Compound & Symmetry & System & expt. & Method & Remark & Result \\
\hline
AuMg4PtRh2 & R-3m, #166 & - & - & DFT-HSE06 & doubtful: it includes the strain energy of another functional's geometry & ΔE_f -0.76 eV atom⁻¹ \\
Al3NiTi12 & P4/mmm, #123 & Cd dopant on an Al site (Cd_Al) (site 2 of 2), on 1 of 6 sublattice sites & - & DFT-r2SCAN & - & a 4.024 Å; unit cell dimension c 16.09 Å; ⟨d_NN⟩ (dopant site, 12-fold coordination) 2.905 Å; per-atom volume change ΔV/V_0 0.876 % \\
rutile MgF2 & P42/mnm & (001) surface, 13.8 Å film & - & DFT-PBEsol & - & EA 1.70 eV \\
GeO2(100) surface & Pnma, #62 & film thickness 7.2 Å & bulk GeO2 (rutile, P42/mnm): band gap = 4.68 eV (10 K, optical absorption) & PBEsol+D3 & - & theoretical minimum direct band gap 2.434 eV \\
MgO4V2 & P3m1, #156 & - & MgO4V2 (tetragonally distorted spinel, I-4m2): ordered moment = 0.47 μB (for V, neutron diffraction) & DFT (LDA) & - & electronic DOS in a window of about ±0.4 eV centered on the Fermi energy 0.677 states/eV per atom; spin polarisation in the vicinity of the Fermi level 58.07 %; maximum local spin moment 1.429 Bohr magnetons \\
InS6Ti3 & P-3m1, #164 & O dopant on a S site (O_S) (site 1 of 3), on 1 of 24 sublattice sites & - & DFT (LDA) & - & electronic DOS in a window of about ±0.4 eV centered on the Fermi energy 0.399 states/eV per atom \\
NbV5Mo2 & I4/mmm & neutral Nb-on-V antisite (next to 8 V), 32-atom cell & - & DFT-HSE06 & - & electronic DOS in a window of about ±0.4 eV centered on the Fermi energy 1.059 states/eV per atom \\
Rb2NaAlH6 & Fm-3m & Ge substituting for Al, 1 in 4 & - & DFT-r2SCAN & - & theoretical largest eigenvalue gap in the neighborhood of the Fermi level 1.819 eV; theoretical energy separation between the highest filled and lowest empty states 0.000 eV \\
PSb3Sn2Zn2 & C2, #5 & Ga dopant on a Zn site (Ga_Zn), on 1 of 8 sublattice sites & - & DFT-PBEsol & doubtful & energy of substitution 0.19 eV \\
LuO8ScTa2 & P2, #3 & - & - & SevenNet-0 (machine-learned potential) & - & ΔE_f -3.29 eV atom⁻¹ \\
OSn & Pca21, #29 & two-dimensional (2D) nanosheet, number of layers: 2 & - & DFT-HSE06 & - & CBM effective mass 0.52 m_e \\
VW4O12 & I4/mmm & neutral W vacancy, 34-atom cell & - & DFT-r2SCAN & - & avg. 1NN radial relaxation around the defect (+ outward, − inward) 0.027 Å; max. displacement of host atoms 1.623 Å \\
MoP4Ta2W & P-6m2, #187 & neutral Ta vacancy (V_Ta), 32-site supercell & - & DFT-HSE06 & doubtful: the average over energy may be far from the value at the Fermi level itself, and can even change the other way & electronic DOS in a window of about ±0.4 eV centered on the Fermi energy 0.333 states/eV per atom \\
layered LiO2Rh & - & Na dopant on a Li site (Na_Li), on 1 of 13 sublattice sites & - & GW (G₀W₀@r²SCAN) & - & theoretical largest eigenvalue gap in the neighborhood of the Fermi level 2.981 eV; theoretical energy separation between the highest filled and lowest empty states 2.981 eV \\
AlB4Ga3N8 & Cm, #8 & neutral N vacancy (V_N) (site 5 of 6), 32-site supercell & - & DFT-r2SCAN & - & total spin magnetic moment of the cell 1 Bohr magnetons; maximum local spin moment 0.075 Bohr magnetons \\
CdHgSSe & Pmn21 & neutral S vacancy, 32-atom cell, from the pure elements & - & DFT-r2SCAN & - & energy of formation 1.71 eV \\